Computed values

formula	symmetry	system	expt.	method	remark	average volume per atom [A^3/atom]
Nb3WO8	Cmmm	-	-	PBEsol	-	11
GaSb (gallium antimonide)	-	-	-	CHGNet 0.3.0+D3(BJ) (machine-learned potential)	-	28
TiHfSnBaO<sub>6</sub>	No. 216	-	-	RPBE	-	14
Fe (iron)	No. 225	-	volume = 11.58 Å³/atom (diffraction)	PBE	doubtful	10
Zn<sub>3</sub>P<sub>2</sub> (zinc phosphide)	No. 224	-	Zn3P2 (P42/nmc): volume = 18.59 Å³/atom (diffraction)	PBE	-	19
RuGeS<sub>4</sub>	No. 65	at 2.5 GPa	-	PBEsol	-	18
AlGa<sub>2</sub>P<sub>3</sub>	No. 156	-	-	PBE	-	21
AuCoMoTi	No. 99	+0.8% biaxial strain in the (001) plane	-	PET-OMAD-S (machine-learned potential)	-	15
3C-aluminum nitride	-	-	AlN (P63mc): volume = 10.43 Å³/atom (diffraction)	PET-OMat-S+D3(BJ) (machine-learned potential)	-	10
NiFe<sub>2</sub>	No. 164	-	-	MEAM (force field)	-	12
post-perovskite gallium oxide	-	-	Ga2O3 (C2/m): volume = 10.44 Å³/atom (273 K, diffraction)	SevenNet-0+D3(BJ) (machine-learned potential)	-	9
Al<sub>7</sub>P<sub>2</sub>As<sub>5</sub>	No. 160	-0.5% biaxial strain in the (0001) plane	-	PBE	-	23
InY<sub>3</sub>N<sub>4</sub>	No. 166	-	-	PBEsol	-	14
Ge2Si	C2/m	+1% biaxial strain in the (001) plane	-	SCAN	-	22
CdBeNCl	No. 156	at 10 GPa	-	PBEsol	-	15
orthorhombic silver sulfate	-	-	volume = 13.40 Å³/atom (diffraction)	PET-OMAD-S+D3(BJ) (machine-learned potential)	-	13
B2 ZrCu	-	-	-	r2SCAN	-	17
Zn<sub>2</sub>Hg<sub>2</sub>Cd<sub>3</sub>Te<sub>7</sub>	No. 160	-	-	PW91	-	34
Li2GaAlO4	Pc	+3% biaxial strain in the (001) plane	-	PBEsol	-	11
PbHfO3	Amm2	+2.4% biaxial strain in the (100) plane	unstrained PbHfO3 (Pbam): volume = 14.10 Å³/atom (100 K, diffraction)	r2SCAN	-	15
Al<sub>5</sub>Ta<sub>3</sub>	No. 123	-	-	PET-OMAD-S (machine-learned potential)	-	16
Mg3FeSi2O8	Pmc21	+2% biaxial strain in the (001) plane	-	r2SCAN	-	11
CdZnSn2O6	R3	R3 order with 77% unlike pairs	-	PBE	-	13
B2 cesium chloride	-	+1.5% biaxial strain in the (110) plane	unstrained CsCl (Pm-3m): volume = 35.04 Å³/atom (diffraction)	PBE	-	38